DFT results

[r2SCAN meta-GGA] Ir₃Ca₅O₁₂ (No. 189): elongation of the Wulff shape = 1.29, particle flatness (Wulff model) = 1, surface area fraction of the dominant form on the equilibrium crystal shape = 53 %, mean specific surface energy of the Wulff polyhedron = 1.10 J/m², ΔE_f (5 nm particle) = -2.052 eV/atom, sphericity Ψ of the equilibrium particle shape = 0.93
[the study of doping limits (r2SCAN+rVV10, against HSE06's band edges)] TlGe₃SbTe₅ (No. 8): n-type Fermi-level limit below E_C = 0.61 eV
[r2SCAN meta-GGA] CdBaS₂ (No. 62): cell volume per atom = 27 Å³/atom; vs expt.: volume 26.38 Å³/atom (diffraction)
[RPBE] GaTa₂C MAX phase (No. 194): hydrogen adsorption energy calculated with the RPBE functional = -0.98 eV, nitrogen adsorption energy calculated with the RPBE functional = -2.14 eV, RPBE adsorption energy of H relative to that of N = 1.161 eV
[r2SCAN meta-GGA] ScSF (No. 63): cell volume per atom = 17 Å³/atom
[r2SCAN meta-GGA] MnIrSi (Pnma): shear modulus G = 92 GPa, Young's modulus E = 235 GPa
[a search for surface states (r2SCAN+rVV10)] SnGa₄Sb₂Te (No. 82) (remark: may differ on a face or cut of like energy; a narrow gap among heavy atoms, without spin-orbit coupling): calculated total extent of surface states into the band gap = 0.00 eV, calculated in-gap extent of occupied surface states above the bulk VBM = 0.00 eV, calculated extension of empty surface states into the gap from the conduction band edge = 0.00 eV
[r2SCAN+rVV10] CuSn2 (Fm-3m): bulk modulus = 76 GPa